With DFT (r2SCAN), we obtain for TaNiSi2 in Cmcm (lattice fixed to that of ZrNiSi2) an elastic Debye temperature of 323.8 K.

Calculations on double perovskite Ca2LaNbO6 (under uniaxial strain of -0.5% in the [001] direction) with revTPSS yield a theoretical smallest direct gap of 3.509 eV.

Calculations on LaCuF4 in P4/mmm with DFT (r2SCAN) yield a volume of 14.4 Å³ per atom.

Calculations on wurtzite-derived Zn2PN3 with PBE0 yield a theoretical smallest direct gap of 5.723 eV.

With hybrid DFT (HSE06), we obtain for Ti2Nb4Ni9 in C2/m a theoretical band gap of 0.00 eV.

Calculations on Co3Ni2 in P4/mmm (+2.25% equibiaxial strain in (110), other strain components zero) with DFT-PBEsol yield a density of states within about 0.2 eV of the Fermi level of 1.160 states/eV per atom, a spin polarisation near the Fermi level of -72.88 %, a largest spin moment on one atom of 1.755 μB, an energy relative to the unstrained cell of 16.03 meV/atom and a mean in-plane stress, positive in tension of 10.33 GPa.

Calculations on ordered Sn0.125Ge0.75Si0.125 in Amm2 with hybrid DFT (HSE06) yield a theoretical smallest direct gap of 0.249 eV.

Calculations on Au2In2S3Te in C2 with SG4 yield a theoretical band gap of 0.74 eV.

With DFT (r2SCAN), we obtain for Hf2Mg2C in R-3m (lattice fixed to that of Hf2In2C) a density of states within about 0.2 eV of the Fermi level of 0.397 states/eV per atom.

With HSEsol, we obtain for ThSi2-type yttrium disilicide in I41/amd a theoretical band gap of 0.00 eV. Experimentally, YSi2 (phase not stated) has a band gap of 0 eV (metallic, no gap).

With vdW-DF, we obtain for TiNb2Mn3 in P4/mmm (under uniaxial strain of +3.6% in the [001] direction) (remark: doubtful: the average over energy may be far from the value at the Fermi level itself, and can even change the other way) a density of states within about 0.2 eV of the Fermi level of 0.722 states/eV per atom.

Calculations on GeBi4Se7 in P-3m1 with TASK yield a mean electron mass of 0.20 electron masses.

Calculations on wolframite nickel tungstate (under biaxial strain of +2% in the (010) plane) with PBEsol+DMFT yield a largest lasting moment of a d shell in the paramagnet of 1.845 μB and a largest instantaneous moment of a d shell of 1.892 μB.

Calculations on MnRhNi6 in Fmmm with DFT (r2SCAN) yield a net moment of 1.10 μB per atom.

With DFT (r2SCAN), we obtain for ordered Sr0.25Ca1.75Ni in P1 (under biaxial strain of +4.5% in the (100) plane) a density of states within about 0.4 eV of the Fermi level of 0.815 states/eV per atom, an energy relative to the unstrained cell of 14.34 meV/atom and a mean in-plane stress, positive in tension of 1.486 GPa.

Calculations on LiAgIn2Se4 in I-4 (under biaxial strain of +2% in the (100) plane) with DFT (r2SCAN) yield a mean electron mass of 0.15 electron masses.

With PET-OMat-S (machine-learned potential), we obtain for LaFeCN in P4/nmm a volume of 12.2 Å³ per atom.

With LAK, we obtain for platinum monogermanide (PtGe) in P63/mmc a volume of 17.8 Å³ per atom. As measured, PtGe (Pnma) has a volume of 16.14 Å³/atom (diffraction).

With DFT-PBEsol, we obtain for Lu6CN2 in C2/m a lowest optical phonon at the zone centre (negative if imaginary) of 87.29 cm⁻¹.

With hybrid DFT (HSE06), we obtain for CdSc4Ir2 in R-3m an elastic constant C33 of 166.7 GPa, an elastic constant C44 of 46.67 GPa, a Poisson's ratio (Hill average) of 0.366, a longitudinal speed of sound in a polycrystal of 4.452 km/s, a transverse speed of sound in a polycrystal of 2.049 km/s and an elastic Debye temperature of 254.1 K.

Calculations on zinc-blende copper(I) chloride with GFN1-xTB (tight binding) yield a bulk modulus of 60 GPa. In experiments on it, the bulk modulus is 38.1 GPa (powder, high-pressure neutron diffraction).

Calculations on C13H6F3I2N in P212121 (under an applied pressure of 2 GPa) with r2SCAN+D3(BJ) yield a hole mass (harmonic mean over directions) of 1.386 m_e.

With DFT (r2SCAN), we obtain for Y5ScSb6 in C2/m (+1.5% equibiaxial strain in (001), other strain components zero) a mean distance to the nearest neighbour of 3.073 Å, a shortest distance from Sc to its first shell of neighbours of 3.042 Å and a longest distance from Sc to its first shell of neighbours of 3.049 Å.

With LDA+U, we obtain for BaSr2Ti3O9 in P4/mmm (under biaxial strain of +1% in the (100) plane) an energy relative to the unstrained cell of 3.007 meV/atom and a mean in-plane stress, positive in tension of 3.949 GPa.

Calculations on LiSn2Cl5 in P1 (+3% biaxial strain in the (001) plane, other dimensions held) with DFT-PBEsol yield a theoretical smallest direct gap of 2.643 eV.

With SCAN, we obtain for Sn4Si2TeSe in P-6m2 (remark: doubtful: it includes the strain energy of another functional's geometry) an energy of formation of 0.13 eV per atom.

Calculations on CdAuF5 in P-1 with DFT-PBEsol yield a volume of 16.5 Å³ per atom.

With vdW-DF2, we obtain for Cu5Ge in C2/m a volume of 14.1 Å³ per atom.

Calculations on Pt2Co4Pd in R3m with EAM (force field) yield a bulk modulus of 203 GPa.

Calculations on FeNiF6 in R-3 (under an applied pressure of 4 GPa) with DFT (r2SCAN) yield a volume of 10.7 Å³ per atom.

Calculations on Mn4SnC2As in P-6m2 with DFT (LDA) (remark: not the ground state) yield an elastic constant C13 of 125.8 GPa, an elastic constant C33 of 273.7 GPa, an elastic constant C44 of 79.80 GPa, a largest spin moment on one atom of 1.653 μB, a magnetocrystalline anisotropy (positive for an easy axis) of -0.050 meV/atom and a magnetocrystalline anisotropy per volume (positive for an easy axis) of -0.720 MJ/m³.

Calculations on NbRuIrCu in Pmmm (+2.4% biaxial strain in the (001) plane, other dimensions held) with PET-OMAD-S (machine-learned potential) yield an energy relative to the unstrained cell of 25.38 meV/atom and a mean in-plane stress, positive in tension of 11.54 GPa.